Computed values

Task: estimate the PET-MAD-S 1.6 (machine-learned potential) result for monoclinic NbTi3Si2Ge2 in Pm, monoclinic (+3% (001) biaxial strain, out-of-plane dimension fixed).
Answer: energy relative to the unstrained structure 22.76 meV atom⁻¹ and avg. in-plane stress (+ = tension) 7.146 GPa

Task: estimate the r²SCAN result for L10 CoPt in P4/mmm (spins alternating (100) planes) (remark: doubtful: it includes the strain energy of another functional's geometry).
Answer: total energy with respect to the ferromagnetically initialised solution 33.91 meV per Co atom

Task: estimate the DFT-LDA result for trigonal Al2NP in P3m1, trigonal (remark: without LO-TO splitting).
Answer: highest-frequency Γ mode without LO–TO splitting 651 cm^-1

Q: What does GGA-PBE give for rhombohedral Ti4CrFe2Pt in R3m, rhombohedral?
A: The ρ is 8.262 g/cc, the mean nearest-neighbour distance is 2.525 Å, the a-axis lattice constant is 4.285 Å, the length of lattice vector c is 20.87 Å and the mean bond length between the Pt site and its 14 nearest neighbours is 2.821 Å.

Q: What does GGA-PBE give for a two-dimensional crystal of GeSe (biaxial in-plane strain ε = +3%)?
A: The E_vac − E_VBM is 4.9 eV.

Q: What does r²SCAN give for monoclinic In2Al5PAs6 in Cm, monoclinic (remark: doubtful)?
A: The electron effective mass is 0.36 m0.

Q: What does GGA-PBE give for Mn2SSe in P-6m2 (+1% uniaxial strain along [1-100]) (remark: doubtful)?
A: The near-Fermi-level density of states (DOS, window half-width ≈ 0.2 eV) is 0.188 states/eV per atom.

Q: What does PET-OMAD-S (machine-learned potential) give for wurtzite SiGe in P6_3mc, hexagonal (+1.2% uniaxial deformation along [11-20]) (remark: without LO-TO splitting)?
A: The highest-frequency Γ mode without LO–TO splitting is 397 cm^-1.
Experimentally, Si0.5Ge0.5 (diamond-type random alloy, Fd-3m) has a highest zone-centre phonon of 490 cm⁻¹ (film, 300 K, Raman scattering).